When trigonal Ga6N3PAs2 (P31m, #157) is calculated with DFT (r2SCAN), the minimum optical phonon frequency ω_min at the Γ point (imaginary modes negative) is 83.49 cm⁻¹.
We ran PET-OMAD-S+D3(BJ) (machine-learned potential) on hexagonal CuCN (cuprous cyanide) (P6mm, #183) (remark: doubtful: it relaxed to a cell whose proportions differ from the given one's by over 8%) and found that its minimum optical phonon frequency ω_min at the Γ point (imaginary modes negative) is 183.9 cm⁻¹.
When rhombohedral SrTaN2 (R-3m, #166) is calculated with PET-OMat-S (machine-learned potential), the minimum optical phonon frequency ω_min at the Γ point (imaginary modes negative) is 98.94 cm⁻¹.
When NaCdIrH6 (F-43m) is calculated with vdW-DF2, the minimum optical phonon frequency ω_min at the Γ point (imaginary modes negative) is -167.2 cm⁻¹.
We ran PET-OMat-S (machine-learned potential) on orthorhombic Mn2Fe3 (Fmmm, #69) (pressurized to 6 GPa) and found that its minimum optical phonon frequency ω_min at the Γ point (imaginary modes negative) is 53.60 cm⁻¹.
We ran DFT (PBEsol) on cubic Cr3Rh (Pm-3m, #221) and found that its minimum optical phonon frequency ω_min at the Γ point (imaginary modes negative) is 156.7 cm⁻¹.
When La6Sb3Se2S (C2/m) (+1.5% uniaxial strain along [010]) is calculated with CHGNet 0.3.0 (machine-learned potential), the minimum optical phonon frequency ω_min at the Γ point (imaginary modes negative) is 31.05 cm⁻¹.
When RbCsPdC2 (P3m1) is calculated with DFT (PBEsol), the minimum optical phonon frequency ω_min at the Γ point (imaginary modes negative) is 31.65 cm⁻¹, the average electronic part of the relative permittivity is 5.309 and the n∞ (orientational average) is 2.304.
When orthorhombic TiW2C2 (Immm, #71) (constrained to the TiNb2C2 lattice) is calculated with hybrid DFT (HSE06), the minimum optical phonon frequency ω_min at the Γ point (imaginary modes negative) is 142.5 cm⁻¹.
When Ca2Cu4Te3Se (Cm) is calculated with hybrid DFT (HSE06), the minimum optical phonon frequency ω_min at the Γ point (imaginary modes negative) is 39.58 cm⁻¹.
When YSc2InN (P4/mmm) is calculated with PET-OMAD-S (machine-learned potential), the minimum optical phonon frequency ω_min at the Γ point (imaginary modes negative) is 112.2 cm⁻¹.
We ran PET-OMat-S (machine-learned potential) on orthorhombic BaBi2S4 (Cmcm, #63) and found that its minimum optical phonon frequency ω_min at the Γ point (imaginary modes negative) is -26.74 cm⁻¹.
We ran MACE-MPA-0 (machine-learned potential) on LuTaN2O (Fmm2) and found that its minimum optical phonon frequency ω_min at the Γ point (imaginary modes negative) is 47.38 cm⁻¹.
When monoclinic HfZrTi2Ni4Ge4 (Pm, #6) (sheared by +3.38% between the [010] and [001] axes) is calculated with hybrid DFT (HSE06), the minimum optical phonon frequency ω_min at the Γ point (imaginary modes negative) is 113.6 cm⁻¹.
We ran Stillinger-Weber (force field) on CdZn6S7 (R3m) (+1.8% shear strain between [11-20] and [0001]) and found that its minimum optical phonon frequency ω_min at the Γ point (imaginary modes negative) is 31.82 cm⁻¹.
We ran MACE-MPA-0 (machine-learned potential) on tetragonal LaFeMnSi2 (I-4m2, #119) and found that its minimum optical phonon frequency ω_min at the Γ point (imaginary modes negative) is 134.2 cm⁻¹.
Measurements on unstrained ZnSnP2 (I-42d) find a thermal conductivity of 4.2 W/(m K) (polycrystal, 300 K, flash thermal diffusivity). When tetragonal ZnSnP2 (zinc tin phosphide) (P-4m2, #115) (+1.6% biaxial strain parallel to (001)) is calculated with DFT (PBEsol), the minimum optical phonon frequency ω_min at the Γ point (imaginary modes negative) is 79.88 cm⁻¹, the isotropic average of the lattice thermal conductivity tensor at 300 K is 44.12 W/m-K, the κL perpendicular to c at 300 K is 46.30 W/m-K, the κph ∥ c at 300 K is 39.75 W/m-K and the mean κ_lat of the monoisotopic crystal at T = 300 K is 52.27 W/m-K.
We ran rev-vdW-DF2 on Bi2Te2SeS (P-1) and found that its minimum optical phonon frequency ω_min at the Γ point (imaginary modes negative) is 37.45 cm⁻¹.
When hexagonal LiCuS (P-6m2, #187) is calculated with PET-OMat-S (machine-learned potential), the minimum optical phonon frequency ω_min at the Γ point (imaginary modes negative) is 114.5 cm⁻¹.
We ran DFT (PBEsol) on cubic MgHfPtZn (F-43m, #216) (-1.5% biaxial strain parallel to (001)) and found that its minimum optical phonon frequency ω_min at the Γ point (imaginary modes negative) is 98.85 cm⁻¹.
When rhombohedral In3AlN4 (R3m, #160) is calculated with MACE-MPA-0 (machine-learned potential), the minimum optical phonon frequency ω_min at the Γ point (imaginary modes negative) is 62.77 cm⁻¹.
When cubic Co4N (tetracobalt nitride) (Pm-3m, #221) is calculated with PET-OMat-S (machine-learned potential), the minimum optical phonon frequency ω_min at the Γ point (imaginary modes negative) is 105.0 cm⁻¹.
We ran DFT (r2SCAN) on Ni4SnSiO8 (F-43m) (at 4 GPa) and found that its minimum optical phonon frequency ω_min at the Γ point (imaginary modes negative) is 149.5 cm⁻¹.
We ran PET-OMAD-S (machine-learned potential) on CdO (I4/m) (+3.6% uniaxial strain along [100]) and found that its minimum optical phonon frequency ω_min at the Γ point (imaginary modes negative) is 39.34 cm⁻¹.
When tetragonal Ru3RhSn8 (P422, #89) is calculated with DFT (r2SCAN), the minimum optical phonon frequency ω_min at the Γ point (imaginary modes negative) is 44.12 cm⁻¹.
When tetragonal Co2Ni2GePb (P4mm, #99) is calculated with DFT (PBEsol), the minimum optical phonon frequency ω_min at the Γ point (imaginary modes negative) is 51.80 cm⁻¹.
We ran hybrid DFT (HSE06) on cubic ScPdPtZn (F-43m, #216) and found that its minimum optical phonon frequency ω_min at the Γ point (imaginary modes negative) is 97.29 cm⁻¹.
We ran DFT (r2SCAN) on monoclinic TlSbF4 (C2, #5) and found that its minimum optical phonon frequency ω_min at the Γ point (imaginary modes negative) is 43.38 cm⁻¹.
We ran MACE-MPA-0 (machine-learned potential) on hexagonal TaNi5 (P-62m, #189) (uniaxial [0001] strain of -4.5%, laterally clamped) and found that its minimum optical phonon frequency ω_min at the Γ point (imaginary modes negative) is 144.8 cm⁻¹.
We ran CHGNet 0.3.0 (machine-learned potential) on tetragonal W8Hg (I4/mmm, #139) (uniaxial [001] strain of +3.6%, laterally clamped) and found that its minimum optical phonon frequency ω_min at the Γ point (imaginary modes negative) is 49.90 cm⁻¹.
We ran PET-OMat-S (machine-learned potential) on L21 MnCo2Sn and found that its minimum optical phonon frequency ω_min at the Γ point (imaginary modes negative) is 203.5 cm⁻¹.
We ran MACE-MPA-0 (machine-learned potential) on trigonal MgLaNi2P2 (P-3m1, #164) (-1% biaxial strain parallel to (11-20)) and found that its minimum optical phonon frequency ω_min at the Γ point (imaginary modes negative) is 95.33 cm⁻¹.